When CrAsSe4 [C2/m] (spins parallel) is calculated with HSE06, the maximum spin magnetic moment on a single atom is 2.970 μ_B.
When Ti3CoS6 [R3] (R3 order with 55% unlike pairs) is calculated with v2-sregTM, the maximum spin magnetic moment on a single atom is 1.775 μ_B.
We ran r²SCAN on Co2PdCu2 [C2/m] (spins up-up-down) and found that its maximum spin magnetic moment on a single atom is 1.902 μ_B and its total energy relative to the calculation initialised with parallel magnetic moments is 152.4 meV per Co atom.
We ran HSE06 on Sr2FeO4 [I4/mmm] (spins parallel) and found that its maximum spin magnetic moment on a single atom is 3.648 μ_B. When Sr2FeO4 (I4/mmm) is measured, the ordered moment is 2.65 μB (for Fe, 1.8 K, neutron powder diffraction).
When CaCo7O12 [Im-3] is calculated with HSE06 (remark: not the ground state), the maximum spin magnetic moment on a single atom is 1.876 μ_B.
When Ba2CoZnO2S2 [P3m1] (on the lattice of Sr2CoZnO2S2) is calculated with B3PW91, the maximum spin magnetic moment on a single atom is 2.526 μ_B and the median ħω of optical transitions is 9.636 eV.
We ran PBEsol on SnMnO4 [P21/c] and found that its maximum spin magnetic moment on a single atom is 2.633 μ_B.
We ran LDA on PuF3 [P63/mmc] (+2.4% uniaxial strain along [11-20]) and found that its maximum spin magnetic moment on a single atom is 4.695 μ_B.
When CrAsSe [Pca21] (spins up-up-down-down) is calculated with PBEsol+SOC, the maximum spin magnetic moment on a single atom is 2.832 μ_B, the largest single-atom μ_orb (magnitude) is 0.010 μ_B and the E − E(FM start) is 62.12 meV per Cr atom.
When RbKNaCuF6 [F-43m] is calculated with SOGGA, the maximum spin magnetic moment on a single atom is 1.076 μ_B.
We ran HISS on NpAsS [P4/nmm] (+1% biaxial strain in the (001) plane) and found that its maximum spin magnetic moment on a single atom is 3.559 μ_B.
We ran PBEsol on Cr3GaHfSe8 [R3m] (spins parallel) and found that its maximum spin magnetic moment on a single atom is 2.857 μ_B, its density of states N(E) averaged over approximately E_F ± 0.4 eV is 0.267 states/eV per atom and its electron spin polarization in an energy window around E_F is 79.83 %.
When CsKMoOF5 [Imm2] (-2% biaxial strain in the (010) plane) is calculated with PBEsol, the maximum spin magnetic moment on a single atom is 0.849 μ_B, the strain energy is 1.681 meV atom⁻¹ and the mean biaxial stress (tension positive) is -0.395 GPa.
When BaCo2Cl6 [P-31m] is calculated with r²SCAN, the maximum spin magnetic moment on a single atom is 2.586 μ_B.
We ran r2SCAN-L on Na3Mn2BiO6 [C2/m] (at 15 GPa) and found that its maximum spin magnetic moment on a single atom is 3.486 μ_B.
We ran HSE06 on CuCr2IO6 [R3] and found that its maximum spin magnetic moment on a single atom is 2.590 μ_B.
When Hf2TiO5 [Cmc21] (at 8 GPa) is calculated with HSE06, the maximum spin magnetic moment on a single atom is 1.350 μ_B.
We ran PBEsol on KMnF3 [I4/mcm] (+3% uniaxial strain along [001], other dimensions held) (remark: not the ground state) and found that its maximum spin magnetic moment on a single atom is 4.567 μ_B, its magnetocrystalline anisotropy per atom (positive favours an easy axis over an easy plane) is -0.002 meV atom⁻¹, its magnetocrystalline anisotropy energy density (positive for an easy axis) is -0.027 MJ/m³, its element-resolved orbital moment for the most magnetic element is 0.000 μ_B, its strain energy is 3.775 meV atom⁻¹ and its uniaxial normal stress (compression negative) is 3.234 GPa. As measured, unstrained KMnF3 (Pnma) has an ordered moment of 4.8 μB (for Mn, 10 K, neutron powder diffraction).
When chromia (Cr2O3) [Immm] (spins 120° spiral) is calculated with WC, the maximum spin magnetic moment on a single atom is 2.682 μ_B and the E − E(FM start) is -55.54 meV per Cr atom. As measured, Cr2O3 (corundum, R-3c) has an ordered moment of 2.76 μB (for Cr, extrapolated to 0 K).
When wurtzite manganese sulfide (at 1.5 GPa) is calculated with r²SCAN (remark: not the ground state), the maximum spin magnetic moment on a single atom is 4.277 μ_B. As measured, MnS (wurtzite, P63mc) at ambient pressure has an ordered moment of 5 μB (for Mn).
We ran r2SCAN+rVV10 on C6H18Cr2N12 [R-3] (at 2 GPa) and found that its maximum spin magnetic moment on a single atom is 2.681 μ_B.
When V2SSe3 [Pmm2] is calculated with HISS, the maximum spin magnetic moment on a single atom is 1.665 μ_B.
When C12H14MnN4O14 [P-1] (at 0.5 GPa) is calculated with r2SCAN+rVV10, the maximum spin magnetic moment on a single atom is 4.010 μ_B.
We ran LDA on C12H12Br2Cl2CuN2 [P-1] (+3% biaxial strain in the (001) plane) and found that its maximum spin magnetic moment on a single atom is 0.437 μ_B.